DFT results

orthorhombic SnHg3Se4 [Pmn2_1], (010) facet, 15.0 Å thick by HSE => ionization potential (IP) 5.02 eV
cubic Cs2ScAgF6 [Fm-3m], (110) facet, 6.3 Å thick by r²SCAN => ionization potential (IP) 6.60 eV
Ge2STe [R3m], (11-20) surface, 4.0 Å film by revTPSS => ionization potential (IP) 4.91 eV
monoclinic KGaSe2 [C2/c], (001) facet, 10.7 Å thick by HSE => ionization potential (IP) 5.96 eV
orthorhombic SnGe3 [Cmcm], (001) facet, 6.3 Å thick hydrogen-passivated film by HISS (remark: doubtful: this k-mesh is coarse for a metal) => ionization potential (IP) 5.10 eV
cubic Sr2OsH6 [Fm-3m], (110) facet, 8.0 Å thick by GGA-PBEsol => ionization potential (IP) 3.81 eV
hexagonal K2AgAuTe2 [P-6m2], (11-20) facet, 9.4 Å thick by GGA-PBEsol => ionization potential (IP) 4.57 eV
monoclinic SrAg2Te2 [C2/c], (001) facet, 6.8 Å thick by GGA-PBEsol => ionization potential (IP) 4.68 eV
hexagonal Al3PAs2 [P6_3mc], (10-10) facet, 6.9 Å thick by r²SCAN => ionization potential (IP) 5.67 eV
wurtzite MnTe [P6_3mc], (11-20) facet, 4.4 Å thick by optB86b-vdW (remark: not the ground state) => ionization potential (IP) 4.84 eV; vs experiment: MnTe (P63mc): ionisation energy 5 eV (film, UPS work function plus XPS valence-band maximum)
Mg2HgS3 [Fdd2], (010) surface, 18.2 Å film by LAK => ionization potential (IP) 6.58 eV
monoclinic MnOF2 [P2_1/c], (010) facet, 9.8 Å thick by GGA-PBEsol => ionization potential (IP) 5.98 eV
orthorhombic RaAg2SnS4 [I222], (010) facet, 3.6 Å thick by HSE => ionization potential (IP) 6.42 eV
monoclinic Hf3Se4Te2 [C2/m], two-dimensional crystal, 1 ML by optB88-vdW => ionization potential (IP) 5.21 eV
CsSnS3, (110) slab, thickness ≈ 7 Å, Te substituted for the outermost S by HSE => ionization potential (IP) 5.53 eV
InBiSe2 [R-3m], (10-10) surface, 6.1 Å film by GGA-PBEsol => ionization potential (IP) 4.66 eV